According to PET-MAD-S 1.6 (machine-learned potential), Mo<sub>4</sub>RuAlN<sub>2</sub> (P-6m2, #187) has a volume of 12.5 Å³/atom.
According to PET-OMAD-S (machine-learned potential), ordered Si<sub>0.5</sub>Sn<sub>0.5</sub> (Pmma, #51) (+1.2% isotropic strain within the (001) plane) has a volume of 26.9 Å³/atom.
At the HSE06+D3 level, HBr phase III (pressurized to 1 GPa) shows a volume of 21.3 Å³/atom. When HBr (Cmc21) at ambient pressure is measured, the volume is 23.36 Å³/atom (diffraction).
At the SOGGA level, Zr2TiNi (P4/mmm) shows a volume of 17.5 Å³/atom.
According to MACE-MPA-0 (machine-learned potential), Y<sub>3</sub>Si<sub>2</sub>N<sub>3</sub>O<sub>4</sub> (I-4m2, #119) has a volume of 10.7 Å³/atom.
According to MACE-MPA-0 (machine-learned potential), NaGaSe2O8 (C2/m) has a volume of 14.5 Å³/atom.
At the PBEsol+D3(BJ) level, H4GeNCl3 (R3) shows a volume of 16.6 Å³/atom.
At the HSE06 level, Be2CuGaSe4 (I-42m) shows a volume of 19.5 Å³/atom.
According to r2SCAN+rVV10, chi-WCo<sub>3</sub> has a volume of 11.2 Å³/atom. Experimentally, it has a volume of 11.69 Å³/atom (diffraction).
At the r2SCAN level, InAl2N3 (Cmc21) shows a volume of 11.9 Å³/atom.
According to vdW-DF-cx, CaAg<sub>5</sub> (F-43m, #216) has a volume of 19.4 Å³/atom.
According to rev-vdW-DF2, Zr<sub>2</sub>N (P4<sub>2</sub>/mnm, #136) has a volume of 16.0 Å³/atom.
According to r2SCAN-L, HfSnO<sub>4</sub> (Pmn2<sub>1</sub>, #31) has a volume of 10.3 Å³/atom.
According to PBEsol, In<sub>6</sub>PSb<sub>5</sub> (C222, #21) (pressurized to 1.5 GPa) has a volume of 31.9 Å³/atom.
According to PBEsol, PbSnO<sub>3</sub> (R-3c, #167) has a volume of 13.5 Å³/atom. In experiments on PbSnO3 (Fd-3m), the volume is 15.39 Å³/atom (diffraction).
At the MACE-MPA-0 (machine-learned potential) level, MoWO6 (P4/n) shows a volume of 14.4 Å³/atom.
At the PBEsol level, Na<sub>2</sub>LiGaI<sub>4</sub> (I4/mmm, #139) shows a volume of 31.3 Å³/atom.
According to r2SCAN, Fe<sub>4</sub>AsP<sub>3</sub>Te<sub>4</sub> (P1, #1) has a volume of 16.9 Å³/atom.
At the r2SCAN level, Hf<sub>3</sub>MoC<sub>2</sub>Si<sub>2</sub> (P3m1, #156) shows a volume of 14.7 Å³/atom.
At the r2SCAN+D3(BJ) level, YTiAl<sub>4</sub> (F-43m, #216) shows a volume of 17.7 Å³/atom.
At the LDA level, BSeF (Amm2, #38) shows a volume of 18.2 Å³/atom.
According to r2SCAN, Ga<sub>3</sub>AlN<sub>2</sub>Sb<sub>2</sub> (R3m, #160) has a volume of 19.2 Å³/atom.
According to HSE12s, NbMoAs2 (P3m1) has a volume of 16.4 Å³/atom.
At the PET-OMat-S (machine-learned potential) level, Ti<sub>2</sub>Ir<sub>3</sub>Al (P4/mmm, #123) shows a volume of 14.6 Å³/atom.
According to PBEsol, LiScAlBiO<sub>6</sub> (R3, #146) has a volume of 11.0 Å³/atom.
At the HSE06 level, BaIn<sub>2</sub>Ga<sub>2</sub> (I4/mmm, #139) (pressurized to 2 GPa) shows a volume of 25.1 Å³/atom.
According to r2SCAN-L, HfTi<sub>2</sub>C<sub>2</sub> (Immm, #71) has a volume of 13.2 Å³/atom.
At the HSE06 level, InGa5Bi6 (P3m1) shows a volume of 33.1 Å³/atom.
At the r2SCAN level, NiCuAg3 (Cm) (at 16 GPa) shows a volume of 13.4 Å³/atom.
At the r2SCAN level, AlSiCN (P3m1, #156) (pressurized to 4 GPa) shows a volume of 10.2 Å³/atom.
At the PET-OMat-S (machine-learned potential) level, Ca2P2O7 (C2/m) shows a volume of 13.5 Å³/atom. Experiment gives Ca2P2O7 (P41) a volume of 12.27 Å³/atom (diffraction).
According to r2SCAN, TaAgGa (P4/nmm) has a volume of 17.1 Å³/atom.